## SnSiO4 (P-421m), (100) surface, 9.1 Å film
SCAN results
CBM depth below vacuum: 5.48 eV

## Ba2PbAs2 (Cmc21), (100) surface, 4.5 Å film
PBEsol results
CBM depth below vacuum: 1.43 eV

## theta-aluminum oxide (C2/m), (110) surface, 5.7-Å-thick slab
PBEsol results
CBM depth below vacuum: 3.52 eV
experiment: Al2O3 (amorphous): electron affinity = 3 eV

## Sb2Se2Te (R-3m), two-dimensional crystal, 2-layer slab
PBEsol+D3(BJ) results
CBM depth below vacuum: 4.78 eV

## SnGeSe2, two-dimensional crystal
revTPSS results
CBM depth below vacuum: 3.27 eV

## Sn2Ge2Se3S, two-dimensional crystal
r2SCAN+rVV10 results
remark: doubtful
CBM depth below vacuum: 3.81 eV

## SnZrO4, two-dimensional crystal
optB88-vdW results
CBM depth below vacuum: 5.89 eV

## tiemannite (mercury selenide), (110) surface, 8.7-Å-thick slab
r2SCAN+rVV10 results
CBM depth below vacuum: 4.74 eV

## gallium arsenide (GaAs), (110) surface, 10.0-Å-thick slab
revPBE results
CBM depth below vacuum: 4.03 eV
experiment: electron affinity = 4.07 eV (single crystal, (110) face, photoelectric threshold minus gap)

## In2NAs (Pmn2_1), (100) surface, 7.8-Å-thick slab
PBE+D3(BJ) results
CBM depth below vacuum: 4.33 eV

## MgCd2Zn3O6 (C2), (100) surface, 15.2-Å-thick slab
HSE06 results
CBM depth below vacuum: 4.38 eV

## tin disulfide (SnS2) (Fd-3m), (001) surface, 7.8-Å-thick slab
revTPSS results
CBM depth below vacuum: 4.79 eV
experiment: SnS2 (2H polytype, hexagonal layered, P-3m1): electron affinity = 4.16 eV (single crystal, (001) face, 300 K, IPES and XPS secondary electron cut-off)